- NaTlCl3 (space group Fm-3m): r²SCAN calculated density 3.296 g/cc, average nearest-neighbour interatomic distance 2.891 Å, lattice parameter a 11.04 Å, average of the 12 shortest interatomic distances from the Na site 3.906 Å
- NiAl5 (space group Amm2): GGA-PBEsol calculated density 3.634 g/cc, average nearest-neighbour interatomic distance 2.642 Å, lattice parameter a 4.412 Å, unit-cell edge length b 2.829 Å, unit-cell parameter c 14.18 Å, average of the 12 shortest interatomic distances from the Ni site 2.694 Å
- Cd2GaNbO6 (space group P4/mmm): GGA-PBE calculated density 6.515 g/cc, average nearest-neighbour interatomic distance 2.086 Å, lattice parameter a 3.948 Å, unit-cell parameter c 7.907 Å, average of the 12 shortest interatomic distances from the Cd site 2.811 Å
- TlInTe3 (space group R3m): PBE+D3(BJ) calculated density 7.720 g/cc, average nearest-neighbour interatomic distance 2.996 Å, lattice parameter a 4.351 Å, unit-cell parameter c 27.63 Å, mean distance between the Te site and its first-shell neighbors 3.062 Å
- Sr2SnGeF8 (space group P4mm): r²SCAN+rVV10 calculated density 4.871 g/cc, average nearest-neighbour interatomic distance 2.204 Å, lattice parameter a 4.178 Å, unit-cell parameter c 10.13 Å, average of the 13 shortest interatomic distances from the Sr site 2.775 Å
- CdSn5S6 (space group Cmm2): rev-vdW-DF2 calculated density 4.986 g/cc, average nearest-neighbour interatomic distance 2.663 Å, lattice parameter a 7.083 Å, unit-cell edge length b 21.26 Å, unit-cell parameter c 3.973 Å, average of the 4 shortest interatomic distances from the S site 2.763 Å
- BiTaO4 (space group I41/a): GGA-PBE calculated density 9.108 g/cc, average nearest-neighbour interatomic distance 1.985 Å, lattice parameter a 5.373 Å, unit-cell parameter c 11.47 Å, shortest Bi nearest-neighbor distance 2.461 Å [lab value: BiTaO4 (phase not stated): density 9.149 g/cm³ (from XRD lattice parameters)]
- LaTaO4 (space group P-4m2): LDA calculated density 8.845 g/cc, average nearest-neighbour interatomic distance 2.151 Å, lattice parameter a 3.581 Å, unit-cell parameter c 5.619 Å, average of the 4 shortest interatomic distances from the La site 2.280 Å
- wurtzite GaAs (space group P63mc): GGA-PBEsol calculated density 5.300 g/cc, average nearest-neighbour interatomic distance 2.448 Å, lattice parameter a 3.990 Å, unit-cell parameter c 6.575 Å, shortest Ga nearest-neighbor distance 2.448 Å [lab value: a = 3.989, c = 6.564 Å (powder); GaAs (zincblende, F-43m): density 5.35 g/cm³ (300 K)]
- PbGeC14 (space group Imm2): GGA-PBE calculated density 5.661 g/cc, average nearest-neighbour interatomic distance 1.598 Å, lattice parameter a 5.350 Å, unit-cell edge length b 6.038 Å, unit-cell parameter c 8.136 Å, average of the 4 shortest interatomic distances from the Pb site 2.060 Å
- SrTiO3 (space group P4mm): GGA-PBEsol calculated density 5.137 g/cc, average nearest-neighbour interatomic distance 2.084 Å, lattice parameter a 3.897 Å, unit-cell parameter c 3.905 Å, average of the 12 shortest interatomic distances from the Sr site 2.758 Å [lab value: SrTiO3 (isometric, Pm-3m): density 5.13 g/cm³ (single crystal)]
- Y2HfO5 (space group Cmcm): GGA-PBE calculated density 5.778 g/cc, average nearest-neighbour interatomic distance 2.120 Å, lattice parameter a 4.107 Å, unit-cell edge length b 11.22 Å, unit-cell parameter c 10.88 Å, average of the 2 shortest interatomic distances from the Hf site 2.025 Å
- CsCl-type GdAg (space group Pm-3m): r²SCAN calculated density 9.056 g/cc, average nearest-neighbour interatomic distance 3.161 Å, lattice parameter a 3.650 Å, average of the 8 shortest interatomic distances from the Gd site 3.161 Å [lab value: a = 3.649 Å (CsCl type, 298 K)]
- HfMoCo4 (space group F-43m): GGA-PBEsol calculated density 11.45 g/cc, average nearest-neighbour interatomic distance 2.489 Å, lattice parameter a 6.664 Å, average of the 16 shortest interatomic distances from the Hf site 2.793 Å
- TaRu3 (space group Pm-3m), +1.5% [110] uniaxial strain: r²SCAN calculated density 13.71 g/cc, longest center-to-vertex distance in the Ru coordination polyhedron 2.783 Å
- PdP2 (space group C2/c): GGA-PBE calculated density 5.450 g/cc, average nearest-neighbour interatomic distance 2.269 Å, lattice parameter a 6.936 Å, unit-cell edge length b 5.889 Å, unit-cell parameter c 5.909 Å, conventional-cell β 121.8 deg [lab value: density 5.638 g/cm³ (x-ray)]
- CsO3Cl (space group Pnma): GGA-PBEsol calculated density 3.258 g/cc, average nearest-neighbour interatomic distance 1.823 Å, unit-cell edge length b 5.967 Å, unit-cell parameter c 5.181 Å, average of the 9 shortest interatomic distances from the Cs site 3.202 Å [lab value: CsO3Cl (R3m): density 3.626 g/cm³ (293 K)]
- PbSi4C5 (space group P3m1): GGA-PBEsol calculated density 5.374 g/cc, average nearest-neighbour interatomic distance 1.908 Å, lattice parameter a 3.197 Å, unit-cell parameter c 13.25 Å, average of the 4 shortest interatomic distances from the Pb site 2.164 Å
- InBAsP (space group Pmn21): GGA-PBEsol calculated density 5.149 g/cc, average nearest-neighbour interatomic distance 2.125 Å, lattice parameter a 3.692 Å, unit-cell edge length b 7.599 Å, unit-cell parameter c 5.322 Å, average of the 4 shortest interatomic distances from the B site 2.108 Å
- SrSc2TiO6 (space group R3): LDA calculated density 4.507 g/cc, average nearest-neighbour interatomic distance 2.020 Å, lattice parameter a 5.361 Å, unit-cell parameter c 14.27 Å, average of the 6 shortest interatomic distances from the Sr site 2.539 Å
- ordered Sn0.875Si0.125 (space group P-43m): GGA-PBE calculated density 5.200 g/cc, average nearest-neighbour interatomic distance 2.751 Å, lattice parameter a 6.498 Å, average of the 4 shortest interatomic distances from the Sn site 2.834 Å
- AgAs3 (space group Pm-3m): GGA-PBE calculated density 7.097 g/cc, average nearest-neighbour interatomic distance 3.019 Å, lattice parameter a 4.269 Å, average of the 12 shortest interatomic distances from the As site 3.019 Å
- Sn (space group Fm-3m): GGA-PBEsol calculated density 7.409 g/cc, average nearest-neighbour interatomic distance 3.351 Å, lattice parameter a 4.739 Å, shortest Sn nearest-neighbor distance 3.351 Å [lab value: Sn (white tin (tetragonal), I41/amd): density 7.31 g/cm³]
- SrCd2Sb2 (space group P-3m1): GGA-PBEsol calculated density 6.222 g/cc, average nearest-neighbour interatomic distance 2.960 Å, lattice parameter a 4.706 Å, unit-cell parameter c 7.737 Å, average of the 7 shortest interatomic distances from the Sb site 3.080 Å [lab value: a = 4.709, c = 7.822 Å (diffraction)]
- ordered NiSe0.25Te0.75 (space group P-3m1), P-3m1 atomic arrangement with 50% mixed pairs: GGA-PBE calculated density 8.152 g/cc, average nearest-neighbour interatomic distance 2.604 Å, lattice parameter a 3.952 Å, unit-cell parameter c 20.97 Å
- V2WMoTe8 (space group P-6m2): rev-vdW-DF2 calculated density 7.697 g/cc, average nearest-neighbour interatomic distance 2.717 Å, lattice parameter a 3.558 Å, unit-cell parameter c 27.59 Å, average of the 3 shortest interatomic distances from the Te site 2.717 Å
- ZnCu (space group Pmma): GGA-PBE calculated density 8.213 g/cc, average nearest-neighbour interatomic distance 2.566 Å, lattice parameter a 4.250 Å, unit-cell edge length b 2.844 Å, unit-cell parameter c 4.314 Å, average of the 12 shortest interatomic distances from the Cu site 2.657 Å [lab value: ZnCu (zhanghengite, Pm-3m): density 8.32 g/cm³ (calculated from X-ray cell)]
- ordered SnS0.5Se0.5 (space group P4/mmm): LDA calculated density 5.915 g/cc, average nearest-neighbour interatomic distance 2.902 Å, lattice parameter a 4.104 Å, unit-cell parameter c 5.806 Å, average of the 6 shortest interatomic distances from the Sn site 2.903 Å
- HfMn6Ga6 (space group P6/mmm): GGA-PBEsol calculated density 8.816 g/cc, average nearest-neighbour interatomic distance 2.522 Å, lattice parameter a 4.942 Å, unit-cell parameter c 8.251 Å, mean distance between the Ga site and its first-shell neighbors 2.693 Å
- LiYS2 (space group R-3m): GGA-PBE calculated density 3.253 g/cc, average nearest-neighbour interatomic distance 2.733 Å, lattice parameter a 3.908 Å, unit-cell parameter c 18.52 Å, average of the 6 shortest interatomic distances from the Li site 2.732 Å [lab value: a = 3.898, c = 18.56 Å]
- sphalerite ZnTe, under biaxial strain of -1.5% in the (001) plane: GGA-PBE calculated density 5.517 g/cc, average nearest-neighbour interatomic distance 2.663 Å, distance from zinc to the closest atom in its first coordination shell 2.663 Å, longest center-to-vertex distance in the Zn coordination polyhedron 2.663 Å, lattice strain perpendicular to the (001) planes 1.615 % [lab value: unstrained ZnTe (zincblende, F-43m): density 5.639 g/cm³]
- ZrSi5C2Ge4 (space group Pm): GGA-PBEsol calculated density 4.531 g/cc, average nearest-neighbour interatomic distance 2.131 Å, lattice parameter a 6.979 Å, unit-cell edge length b 3.058 Å, unit-cell parameter c 9.468 Å, conventional-cell β 97.93 deg